Simulation summary

crystal & space group & system & method & remark & result & observed \\
\hline
KMnAs & P4/nmm & on the lattice of BaMnAs & r²SCAN+D3(BJ) & - & density of states within about 0.2 eV of the Fermi energy 0.630 states/eV per atom; spin polarization around the Fermi energy 8.90 %; largest local spin magnetic moment μ$_{spin}$ 3.272 μ_B & unstrained KMnAs (P4/nmm): ordered moment 4.03 μB (powder, for Mn, 14 K, neutron diffraction) \\
L12 Pt3Ag & Pm-3m & - & vdW-DF3-opt2 & doubtful & density of states within about 0.2 eV of the Fermi energy 0.936 states/eV per atom & - \\
MgCo2BiO6 & R3 & at 16 GPa & TM & - & density of states within about 0.2 eV of the Fermi energy 0.349 states/eV per atom & - \\
In$_{2}$B$_{3}$NSb$_{4}$ & #160 & - & WC & - & density of states within about 0.2 eV of the Fermi energy 0.275 states/eV per atom & - \\
TaPt$_{2}$Se$_{3}$Te$_{3}$ & #8 & at 4 GPa & LDA & - & density of states within about 0.2 eV of the Fermi energy 0.501 states/eV per atom & - \\
Ca$_{3}$Ga$_{4}$Si$_{2}$ & #12 & - & r²SCAN & - & density of states within about 0.2 eV of the Fermi energy 0.262 states/eV per atom & - \\
TiTaNiCu2 & P4/nmm & -3.6% biaxial strain in the (110) plane, other dimensions held & r²SCAN & - & density of states within about 0.2 eV of the Fermi energy 0.451 states/eV per atom; elastic strain energy 55.45 meV/atom; mean in-plane stress σ$_{∥}$ (positive = tensile) -19.34 GPa & - \\
Heusler MnCo$_{2}$Si & #225 & biaxially strained by +2% in the (111) plane, cell otherwise fixed & MS-PBEl & - & density of states within about 0.2 eV of the Fermi energy 0.321 states/eV per atom; average band velocity magnitude at E$_{F}$ 4.902 10⁵ m/s; spin polarization around the Fermi energy 99.91 %; largest local spin magnetic moment μ$_{spin}$ 3.095 μ_B & unstrained MnCo2Si (Heusler, Fm-3m): ordered moment 3.57 μB (for Mn) \\
Pd$_{2}$CdAuZn & #63 & - & GGA-PBEsol & - & density of states within about 0.2 eV of the Fermi energy 0.280 states/eV per atom; isotropic shear modulus μ (Hill approximation) 47.91 GPa; Young's modulus (Voigt–Reuss–Hill average) 129.9 GPa; Poisson's ratio from the Hill-averaged bulk and shear moduli 0.356; speed of sound (longitudinal, polycrystalline) 4.125 km s⁻¹; aggregate shear-wave velocity V$_{S}$ 1.953 km s⁻¹ & - \\
CaCo2Sn2 & I4/mmm & - & LAK & - & density of states within about 0.2 eV of the Fermi energy 0.396 states/eV per atom & - \\
Rh$_{2}$CoPtAl$_{4}$ & #166 & +1% (0001) biaxial strain & HSE & - & density of states within about 0.2 eV of the Fermi energy 0.149 states/eV per atom; spin polarization around the Fermi energy 25.57 %; largest local spin magnetic moment μ$_{spin}$ 1.684 μ_B & - \\
Ti$_{2}$NbHfSi$_{4}$ & #47 & - & GGA-PBEsol & - & density of states within about 0.2 eV of the Fermi energy 0.561 states/eV per atom & - \\